Simulation summary

formula & space group & system & measured & functional & remark & result \\
\hline
tetragonal ordered Cd$_{0.5}$Zn$_{0.5}$Se & #115 & in the CdZnS$_2$ lattice & - & PBE & - & lowest optical phonon at the zone centre (negative if imaginary) 24.29 cm⁻¹ \\
cubic ScPb$_2$TaO$_6$ & #225 & - & - & LDA & - & hole mass (harmonic mean over directions) 0.436 m_e \\
VMo2N3 & P-6m2 & +1.6% biaxial strain in the (11-20) plane & - & PBEsol & - & density of states within about 0.4 eV of the Fermi level 0.501 states/eV per atom; energy relative to the unstrained cell 11.06 meV/atom; mean in-plane stress, positive in tension 12.00 GPa \\
ZnSnPbCl6 & P312 & - & - & WC & doubtful & hole mass (harmonic mean over directions) 0.627 m_e \\
InBN2 & Amm2 & - & - & rev-vdW-DF2 & - & formation energy 0.07 eV per atom \\
monoclinic W$_2$MoGe$_2$Si$_4$ & #8 & [010] axis strained uniaxially by -4.5% & - & AM05 & - & calculated band gap 0.00 eV \\
monoclinic La$_3$ScO$_6$ & #8 & in the La$_3$YO$_6$ lattice & - & r2SCAN & - & mean electron effective mass 1.81 electron masses \\
CuAlI$_4$ & - & two-dimensional crystal, +1% in-plane biaxial strain & - & PBE+D3(BJ) & doubtful & hole mass (harmonic mean over directions) 0.872 m_e \\
TiSTe & - & two-dimensional crystal, +1% in-plane biaxial strain & - & r2SCAN & - & energy relative to the unstrained cell 1.011 meV/atom; mean in-plane stress, positive in tension 0.792 N/m \\
tetragonal CoSbO$_4$ & #119 & -1.6% biaxial strain parallel to (100) & - & PBE & - & lattice constant c 9.191 Å; density 5.806 g/cm³; mean distance to the nearest neighbour 1.925 Å; shortest distance from Co to its first shell of neighbours 1.882 Å; longest distance from Co to its first shell of neighbours 1.997 Å; strain normal to the (100) plane 0.741 % \\
tetragonal TiMoN & #119 & in the WMoN lattice & - & PBE & - & density of states within about 0.2 eV of the Fermi level 0.544 states/eV per atom \\
In3P2Sb & I-4m2 & on the lattice of In3As2Sb & - & MACE-MPA-0 (machine-learned potential) & - & elastic constant C44 27.21 GPa; Poisson's ratio (Hill average) 0.270; longitudinal speed of sound in a polycrystal 3.840 km/s; transverse speed of sound in a polycrystal 2.156 km/s; elastic Debye temperature 225.4 K \\
monoclinic HgZn$_4$S$_3$Se$_2$ & #8 & +1% biaxial strain parallel to (0001) & - & WC & - & calculated band gap 0.24 eV \\
rhombohedral RuCo$_3$Si$_8$ & #166 & - & - & r2SCAN & - & lattice constant a 3.755 Å; lattice constant c 38.53 Å; density 5.321 g/cm³; mean distance to the nearest neighbour 2.290 Å; shortest distance from Co to its first shell of neighbours 2.234 Å; longest distance from Co to its first shell of neighbours 2.314 Å \\
trigonal TiWC & #156 & - & - & PBEsol & - & lattice constant a 2.983 Å; lattice constant c 4.792 Å; density 10.96 g/cm³; mean distance to the nearest neighbour 2.104 Å; shortest distance from W to its first shell of neighbours 2.118 Å; longest distance from W to its first shell of neighbours 2.118 Å \\
NaAg2PS4 & P-421m & - & - & PBE & doubtful & hole mass (harmonic mean over directions) 1.247 m_e \\
ScTaO4 & C2/c & - & - & PET-OMat-S (machine-learned potential) & without LO-TO splitting & highest zone-center phonon frequency 795 cm⁻¹ \\
trigonal ordered HfS$_{0.4}$Se$_{1.6}$ & #164 & - & - & PBE+D3(BJ) & - & calculated smallest direct gap 1.199 eV \\
trigonal InGa$_2$SbBi$_2$ & #156 & -0.75% biaxial strain parallel to (0001) & - & vdW-DF-cx & - & volume 33.4 Å³ per atom \\
B1 silver monofluoride & - & - & volume = 14.89 Å³/atom (diffraction) & r2SCAN & - & volume 14.9 Å³ per atom \\
trigonal NiRu$_2$ & #164 & - & - & SevenNet-0 (machine-learned potential) & - & shear modulus (Hill average) 35.27 GPa; Young's modulus (Hill average) 101.7 GPa; elastic constant C11 436.0 GPa; elastic constant C12 372.3 GPa; elastic constant C13 179.4 GPa; elastic constant C33 364.2 GPa \\
cubic ordered AlAs$_{0.25}$P$_{0.75}$ & #215 & +1.5% (111) biaxial strain, out-of-plane dimension fixed & - & PBEsol & - & energy relative to the unstrained cell 5.749 meV/atom; mean in-plane stress, positive in tension 2.875 GPa \\
rhombohedral Y$_2$CdP$_2$Br$_2$ & #160 & -0.75% biaxial strain parallel to (0001) & - & PET-MAD-S 1.6 (machine-learned potential) & - & energy relative to the unstrained cell 0.970 meV/atom; mean in-plane stress, positive in tension -0.712 GPa \\
rhombohedral AlCdInO$_4$ & #160 & external pressure of 7.5 GPa & - & r2SCAN & - & volume 11.7 Å³ per atom \\